First-principles data

Compound	Symmetry	System	Theory	Remark	Result	measured
ordered KTa0.5Nb0.5O3	P4/mmm, no. 123	neutral hydrogen interstitial, periodic cell with 40 atoms	r2SCAN	-	net spin moment of the cell 0.999 μB; largest spin moment on one atom 0.642 μB	-
Ba3SrBi2	Immm	(100) surface, 5.3 Å film	PBE	-	electron affinity 1.94 eV	-
zinc-blende SiGe	F-43m	(110) surface, 15.7 Å film, hydrogen-capped	LAK	-	electron affinity 3.24 eV	-
ScZr2TaO8	I-4, no. 82	-	PBE	-	volume 11.4 Å³ per atom	-
ordered Hf0.5Zr0.5Cl4	P2, no. 3	-	LDA	-	formation energy -2.04 eV per atom	-
calcium diazenide (CaN2)	I4/mmm, no. 139	tantalum substituting for calcium, sublattice concentration 1/8	PET-OMAD-S (machine-learned potential)	-	substitution energy 0.64 eV	-
ordered Mg0.8Zn0.2O(100) surface	C2/m, no. 12	thickness t = 4.3 Å	r2SCAN	-	surface energy 3.31 J/m²	-
WSiGe(010) surface	Cmmm, no. 65	thickness t = 11.9 Å	LDA	-	mean distance to the nearest neighbour 2.564 Å; distance between the film's outermost nuclei 11.13 Å; shortest distance between two atoms 2.403 Å	-
galena (lead sulfide)	Fm-3m, no. 225	(110) facet, thickness t = 6.3 Å	PBEsol	-	work function 4.31 eV	PbS (Fm-3m): work function = 4.8 eV
Au2InGa2	P63/mmc	neutral Ga vacancy, 30-atom cell	r2SCAN	-	density of states within about 0.4 eV of the Fermi level 0.330 states/eV per atom	-
silver thiophosphate (Ag3PS4)	Pmn2_1, no. 31	(100) facet, thickness t = 15.1 Å	r2SCAN	-	ionization potential 5.76 eV	-
Ni2GaSb(100) surface	Pmn2_1, no. 31	thickness t = 3.7 Å	PBEsol	-	work function 4.51 eV	-
ZrSnS2Se2	Pm, no. 6	ultrathin sheet, 3 monolayers	HSE06	doubtful: so small a gap may close between the k-points	calculated band gap 0.02 eV	-
ordered Sb2Se1.5S0.5Te	Pm, no. 6	-	PET-OMat-S+D3(BJ) (machine-learned potential)	-	formation energy -0.24 eV per atom	-
In4HfGeSi2O14	Cm, no. 8	-	PBEsol	-	energy of mixing from In2GeSiO7 and In2HfSiO7 in the Cm structure 10.59 meV/atom	-
AlIn5As6	Cm	(010) surface, 19.1 Å film	PBEsol	-	mean distance to the nearest neighbour 2.560 Å; distance between the film's outermost nuclei 17.70 Å; shortest distance between two atoms 2.464 Å	-
MgInAlO4(11-20) surface	R3m, no. 160	thickness t = 8.3 Å	PBE0	-	ionization potential 7.07 eV	-
Ti2CN(110) surface	P4/mmm, no. 123	thickness t = 10.7 Å	PBE	-	density of states within about 0.2 eV of the Fermi level 0.321 states/eV per atom	-
baddeleyite titanium dioxide(001) surface	-	thickness t = 7.4 Å	HSE06	-	electron affinity 4.24 eV	TiO2 (phase not stated): electron affinity = 4.1 eV (from conduction band minimum versus vacuum)
zinc tin antimonide (ZnSnSb2)	-	(110)-oriented slab, roughly 9 angstroms thick	PBE	-	ionization potential 4.27 eV	-
Al2NP	R3m, no. 160	neutral aluminum vacancy (4-fold site), biaxially strained by -1.5% in the (0001) plane (ordered-cell indices), supercell of 28 atoms, chemical potentials of the pure elements	SevenNet-0 (machine-learned potential)	-	formation energy 1.42 eV	-
ordered Hf0.25Zr0.25Ti0.5O2	Imm2, no. 44	-	HSE06	-	calculated band gap 3.94 eV	-
Ti5S8	C2/m, no. 12	nitrogen substituting for sulfur (site 2 of 3), sublattice concentration 1/16	PBEsol	-	substitution energy 0.70 eV	-
molybdenum ditelluride (MoTe2)	P2_1/m, no. 11	-	r²SCAN+D3(BJ)	-	lattice constant a 6.328 Å; lattice constant b 3.500 Å; lattice constant c 13.94 Å	a = 6.328, b = 3.477 Å (1T' monoclinic, 300 K, monoclinic setting, neutron powder diffraction, on the paper's own axes)